Calculated properties

Within r2SCAN, Mg2PdB2 (P-6m2) is found to have a density of 4.77 g/cm³, an energy above competing phases of 102 meV/atom, a cohesive energy of 4.27 eV/atom and a states at Fermi level of 0.28 per eV per atom.
RbIBr2 (rubidium dibromoiodide) (R-3m) was studied in HSE06, where its theoretical band gap equals 2.59 eV.
Within r²SCAN, of the electrons alone, at long wavelengths, Hg2I3Br (Cm) is found to have a birefringence of 0.301 and a refractive index of 2.193.
Within r²SCAN+rVV10, BaAlPbH (P3m1) is found to have a density of 6.24 g/cm³, an energy above competing phases of -41 meV/atom and a cohesive energy of 3.41 eV/atom.
CrB-type zirconium monosilicide was studied in r²SCAN+rVV10, where its width of the hyperbolic range of photon energy equals 0.00 eV, its chroma C* equals 3, its lightness L* equals 74, its redness a* equals 2, its yellowness b* equals 2 and its least plasma energy over polarisations equals 3.43 eV.
NbPdSi (Pnma) was studied in r²SCAN+rVV10, where its density equals 8.42 g/cm³, its energy above competing phases equals -21 meV/atom, its cohesive energy equals 6.07 eV/atom and its states at Fermi level equals 0.55 per eV per atom.
Lu3Al5C6 (P31m) was studied in HSE06, where its theoretical band gap equals 1.23 eV.
Na2NiIrH6 (Fm-3m) was studied in r2SCAN (remark: the magnetic order is undecided), where its magnetic moment equals 0.00 μB/atom.
ThSbSe (P4/nmm) was studied in PBEsol, where its resistivity at 300 K of a square wire 8 nm wide equals 26.8 μΩ cm.
Within PBEsol with the coupling to phonons, LuHg3 (Cmcm) is found to have a Sommerfeld coefficient γ of 6.20 mJ/(mol K²).
Within r2SCAN, MoPd4 (I4/m) is found to have a magnetic moment of 0.00 μB/atom.
Within r2SCAN, Zr4V3O9(PO4)3(P2O7) (P-1) is found to have a formation energy of -2.87 eV/atom.
Measurements on Li3Sc(BO3)2 (P21/c) find a volume of 9.69 Å³/atom (293 K, diffraction). Li3Sc(BO3)2 (P312) was studied in r2SCAN, where its volume equals 9.6 Å³/atom.
Within G0W0@r²SCAN (with r²SCAN's spin-orbit coupling added), BaAuSeF (Cmme) is found to have a theoretical least direct gap by G0W0 with spin-orbit coupling of 2.72 eV and a theoretical excess of the least direct gap over the band gap by G0W0 with spin-orbit coupling of 0.02 eV.
Within r²SCAN+rVV10, at 0 K, by one route, NbI2Cl3 (P-1) is found to have a spontaneous polarisation of 0.0 μC/cm².
Experiment gives CdS (greenockite, P63mc) a band gap of 2.4 eV. CdS (cadmium sulphide) (Pm-3n) was studied in r2SCAN, where its theoretical band gap equals 1.75 eV.
Within anisotropic Eliashberg theory in PBEsol, NaAu4Hg (F-43m) is found to have a superconducting temperature by anisotropic Eliashberg theory of 0.2 K.
RbNa2Au3Bi2 (R-3m) was studied in HSE06, where its theoretical band gap equals 0.28 eV.
CaCuSb (P63/mmc) was studied in HSE06, where its magnetic moment equals 0.00 μB/atom.
Within r²SCAN with independent particles and HSE06's gap, at 589 nm, Ca4AsCl5 (Cmmm) is found to have a birefringence at 589 nm, if that lies below the direct gap of 0.030 and a refractive index at 589 nm, if that lies below the direct gap of 1.98.
NaCaAs (Pnma) was studied in r²SCAN+rVV10, where its volume equals 24.1 Å³/atom.
Within HSE06, LiTi2N3 (Immm) is found to have a theoretical band gap of 1.00 eV.
Within r²SCAN+rVV10, RbAgTe (Pnma) is found to have a formation energy of -0.69 eV/atom.
Li2GeO3 (lithium metagermanate) (Cc) was studied in r2SCAN, where its magnetic moment equals 0.00 μB/atom.